DFT results

MnCrRhCo in P4/mmm, no. 123, (2,2) superlattice; RPBE; density of states N(E) averaged over approximately E$_{F}$ ± 0.4 eV: 0.880 states/eV per atom; electron spin polarization in an energy window around E$_{F}$: 75.18 %; max. atomic spin moment m$_{s}$: 3.304 Bohr magnetons
InBPSb in P3m1, no. 156; PET-MAD-S 1.6 (machine-learned potential); elastic constant C$_{44}$: 27.80 GPa; highest Gamma-point phonon wavenumber of the calculated cell: 664.2 cm⁻¹; Poisson's ratio ν$_{H}$ in the Hill approximation: 0.270; calculated Vickers hardness (empirical relation): 6.328 GPa; longitudinal sound velocity v$_{l}$ (polycrystalline): 4.999 km/s; aggregate shear-wave velocity V$_{S}$: 2.806 km/s
WS$_{2}$ (tungsten disulfide), 2D form, parallel-stacked bilayer, S on top of S; PET-OMAD-S+D3(BJ) (machine-learned potential); binding energy per unit area between the two layers: 0.620 J/m^2
Al2PAs in R3m; r2SCAN meta-GGA; ⟨ε$_{∞}$⟩: 7.745; directionally averaged long-wavelength refractive index: 2.783
PtSSe, 2D form; DFT-LDA (remark: doubtful); conduction band minimum below the vacuum level: 5.09 eV
Mo$_{2}$PtAg in Pmm2, no. 25; DFT (PBE); lattice parameter along the a axis: 2.745 Å; lattice constant b: 4.559 Å; c lattice constant: 5.055 Å; ρ$_{calc}$: 12.99 g/cm^3; ⟨d$_{NN}$⟩: 2.745 Å; mean nearest-neighbour (NN) distance of platinum for a coordination number of 12: 2.820 Å
HgPbMg$_{2}$Se$_{4}$ in P3m1, no. 156, (2,2) superlattice; r2SCAN meta-GGA; atomic volume: 30.0 Å^3/atom
MoGeSi in I4mm, no. 107; DFT (PBE); atomic volume: 14.5 Å^3/atom
Fe2MnNiB4 in Pm, no. 6, 1/1 SL; DFT (PBEsol); E$_{f}$: -0.43 eV per atom
HfZrCN in Pm, no. 6, (2,2) superlattice; DFT (PBE) (remark: doubtful: the k-mesh, or the interpolation on it, may be too coarse); density of states N(E) averaged over approximately E$_{F}$ ± 0.4 eV: 0.267 states/eV per atom
ScTaRuFe in P4mm, no. 99; DFT (PBE); density of states N(E) averaged over approximately E$_{F}$ ± 0.4 eV: 0.434 states/eV per atom
TaGa3 in I4/mmm; r2SCAN meta-GGA; calculated band-gap energy: 0.00 eV
Co2Sb2PS in Pm; PET-OMat-S (machine-learned potential); E$_{f}$: -0.31 eV per atom
GaAlNAs in P3m1, no. 156; DFT (PBEsol); density of states N(E) averaged over approximately E$_{F}$ ± 0.4 eV: 0.149 states/eV per atom
Ta$_{4}$MoWCo$_{2}$ in P4/mmm, no. 123, (1,1) superlattice; DFT-LDA; density of states N(E) averaged over approximately E$_{F}$ ± 0.4 eV: 0.821 states/eV per atom; electron spin polarization in an energy window around E$_{F}$: 11.56 %; max. atomic spin moment m$_{s}$: 0.739 Bohr magnetons
zinc-blende aluminum antimonide; DFT (PBE) (remark: doubtful); effective mass of electrons: 0.17 m0 [measured: electron mass 0.39 m_e (300 K)]
WMoSe$_{2}$S$_{2}$ in P3m1, no. 156, (4,4) superlattice; PBE0@PBE; calculated band-gap energy: 1.82 eV [measured: WMoSe2S2 (alloy, P63/mmc): optical gap 1.74 eV (nanostructure, UV-Vis absorbance)]
InGa$_{2}$AlO$_{6}$ in R3, no. 146; DFT-LDA; E$_{f}$: -2.45 eV per atom
ordered CdS$_{0.5}$Se$_{0.5}$ in P6$_{3}$mc, no. 186; DFT (PBE) (remark: doubtful: it includes the strain energy of another functional's geometry); E$_{f}$: -0.62 eV per atom
Pb$_{3}$CdTe$_{4}$ in C2/m, no. 12; r2SCAN meta-GGA; atomic volume: 33.1 Å^3/atom
MoSTe, 2D form; DFT-LDA; E$_{f}$: -0.56 eV per atom
SnS$_{2}$ (tin disulfide), 2D form, 2L, θ = 180°, S atop Sn; DFT-LDA; conduction band minimum below the vacuum level: 5.63 eV
ordered Hg$_{0.5}$Zn$_{0.5}$S in R3m, no. 160; Stillinger-Weber (force field); atomic volume: 22.3 Å^3/atom
Hf2Ti2CN in I-4m2, 1 + 1 superlattice; DFT (PBEsol); atomic volume: 14.3 Å^3/atom